Simulation summary

* antifluorite Rb2O in Fm-3m: HSE06 computed band gap E_g 2.6 eV
* BaSi2-type SrGe2: r²SCAN computed band gap E_g 0.6 eV
* zircon VGdO4: r²SCAN computed band gap E_g 3.4 eV
* CaAl2Si2-type BaCd2As2 in P-3m1: r²SCANh computed band gap E_g 1.1 eV [experiment: band gap 0.4 eV (CaAl2Si2-type trigonal, ceramic, four-probe electrical resistivity versus temperature)]
* Gd3Pt5 in P-62m: r²SCAN+rVV10 computed band gap E_g 0.0 eV
* In31PSe32S16 in Cm, No. 8: HSEsol computed band gap E_g 1.7 eV
* Ca3SiO in Pnma, No. 62: HSE06 computed band gap E_g 0.6 eV [experiment: band gap 0.87 eV (powder, diffuse reflectance)]
* ordered InSe0.5S0.5 in R3m, No. 160: optB86b-vdW computed band gap E_g 0.4 eV
* HgMg2S3 in Cmc21, No. 36: HSE06 computed band gap E_g 3.0 eV
* ordered Hg0.2Cd0.8Te in R3m, No. 160: evGW0 computed band gap E_g 1.2 eV [experiment: Hg0.2Cd0.8Te (alloy, F-43m): band gap 1.05 eV (300 K, optical transmission)]
* zinc-blende BP in F-43m, No. 216: HSE06 computed band gap E_g 2.0 eV [experiment: band gap 2.1 eV (zincblende, 300 K)]
* TaZn2N3 in Cmc21, No. 36: DD-RSH-CAM with spin-orbit coupling computed band gap E_g 4.0 eV [experiment: TaZn2N3 (alloy, P63mc): band gap 2.4 eV (film, UV-Vis absorption)]
* Pb7Sn8MoTe16 in Fmm2: HSE06 computed band gap E_g 0.0 eV
* Sr6YAlB6O18 in R-3, No. 148: HSE06 computed band gap E_g 6.8 eV
* Sn3Pd5Sr in Pnma, No. 62: r²SCAN computed band gap E_g 0.0 eV
* BiTmTe3 in R3m, No. 160: HSE06 (remark: 4f levels left out) computed band gap E_g 1.4 eV
* Al2BiS4 in P4/nnc, No. 126: HSE06 with spin-orbit coupling computed band gap E_g 2.4 eV
* PdCd8Zn7Si16P32 in I-4: HSE06 computed band gap E_g 0.9 eV
* Mg4Sb2O9 in P-3c1, No. 165: DD-RSH-CAM with spin-orbit coupling computed band gap E_g 6.6 eV
* Li2GeS3 in P61, No. 169: DD-RSH-CAM with spin-orbit coupling computed band gap E_g 4.1 eV
* olivine-type ZnEr2S4: HSE06 (remark: 4f levels left out) computed band gap E_g 3.3 eV
* W4Ba11O23 in P1, No. 1: HSE06 computed band gap E_g 4.6 eV
* Ti2SrAs2O in P4/mmm, No. 123: r²SCAN computed band gap E_g 0.0 eV
* In2Ca5Sb6 in Pbam, No. 55: HSE06 computed band gap E_g 0.6 eV [experiment: optical gap 0.64 eV (Ca5Ga2As6 type, optical absorption)]